First-principles data

According to PBE, Mn3Co2Si3 in Cmcm has a lattice parameter a of 11.43 angstrom, a unit-cell parameter b of 6.693 angstrom and a c lattice constant of 4.722 angstrom.
According to r2SCAN, NiIrGeSi in Pmc2₁ has a lattice parameter a of 3.416 angstrom, a unit-cell parameter b of 5.971 angstrom, a c lattice constant of 5.409 angstrom, a ρ of 10.58 g/cm^3, a mean nearest-neighbour (NN) spacing of 2.364 angstrom and a smallest first-neighbour distance of germanium of 2.356 angstrom.
According to PBE, ordered Sn₀.₅Ge₀.₅O₂ in Cmmm (+2% [001] uniaxial strain) has a lattice parameter a of 6.468 angstrom, a unit-cell parameter b of 6.609 angstrom, a c lattice constant of 3.145 angstrom, a ρ of 6.307 g/cm^3, a mean nearest-neighbour (NN) spacing of 1.953 angstrom and a smallest first-neighbour distance of tin of 2.066 angstrom.
At the PBEsol level, the Ca-La-Hf-Zn compound CaLa₂HfZn₄ in R3̄m (+1% [0001] uniaxial strain) shows a lattice parameter a of 5.016 angstrom, a c lattice constant of 25.03 angstrom, a ρ of 6.922 g/cm^3, a mean nearest-neighbour (NN) spacing of 2.982 angstrom, a smallest first-neighbour distance of calcium of 3.172 angstrom and a largest Ca–ligand distance in the first coordination shell of 3.563 angstrom.
At the PBE level, a sheet of ZrSnS4 shows a lattice parameter a of 3.678 angstrom, a unit-cell parameter b of 6.477 angstrom, a mean nearest-neighbour (NN) spacing of 2.571 angstrom and a thickness d from the bottommost to the topmost atom of 2.931 angstrom.
According to PBEsol, Mg₃PAs in Pmm2 ((010) plane strained biaxially by +1.5%) has a lattice parameter a of 4.295 angstrom, a unit-cell parameter b of 4.300 angstrom, a c lattice constant of 6.292 angstrom, a ρ of 2.555 g/cm^3, a mean nearest-neighbour (NN) spacing of 2.625 angstrom and a smallest first-neighbour distance of arsenic of 2.645 angstrom.
In the lab, GdMnO3 (Pnma) shows a = 5.318, b = 5.866, c = 7.431 Å (orthorhombic distorted perovskite (Pbnm), single crystal, Pbnm setting, on the paper's own axes). At the PBE+U level, GdMnO3 in Pnma shows a lattice parameter a of 5.931 angstrom, a unit-cell parameter b of 7.541 angstrom and a c lattice constant of 5.392 angstrom.
According to PBEsol, GeSi₂N₄ in Imma has a lattice parameter a of 5.584 angstrom, a unit-cell parameter b of 5.604 angstrom, a c lattice constant of 7.915 angstrom, a ρ of 4.956 g/cm^3 and a mean nearest-neighbour (NN) spacing of 1.827 angstrom.